Calculations on monoclinic Fe3Ga5O12 [No. 4] with r2SCAN meta-GGA yield a bulk elastic modulus of 194 GPa.
In experiments on LaH2 (Fm-3m), the bulk modulus is 66.7 GPa (at room temperature, by high-pressure x-ray diffraction). Calculations on cubic LaH2 with r2SCAN meta-GGA yield a bulk elastic modulus of 64 GPa.
With r2SCAN meta-GGA, we obtain for orthorhombic Ca2Fe4Si3As [No. 38] a bulk elastic modulus of 90 GPa.
With r2SCAN+U, we obtain for tetragonal BaYCuFeO5 [No. 129] a bulk elastic modulus of 134 GPa.
With r2SCAN meta-GGA, we obtain for orthorhombic Mn2Ni [No. 71] a bulk elastic modulus of 113 GPa.
Calculations on Nb7Mn4Pd2 [C2/m] with r2SCAN meta-GGA yield a bulk elastic modulus of 160 GPa.
Calculations on Pb3CdZn2O6(OH)6 [P21/c] with r2SCAN+rVV10 yield a bulk elastic modulus of 130 GPa.
With r2SCAN+U, we obtain for triclinic V2Si2O7 [No. 2] a bulk elastic modulus of 175 GPa.
Calculations on rhombohedral Co2B6O9ClF2(NO3) [No. 146] with r2SCAN+U+rVV10 yield a bulk elastic modulus of 70 GPa.
Calculations on tetragonal Sc5Co4Pd6Al4Sb [No. 82] with r2SCAN meta-GGA yield a bulk elastic modulus of 132 GPa.
With r2SCAN meta-GGA, we obtain for TiWN2 [Imm2] a bulk elastic modulus of 350 GPa.
With r2SCAN meta-GGA, we obtain for BaV4Sb12 [Im-3] a bulk elastic modulus of 64 GPa.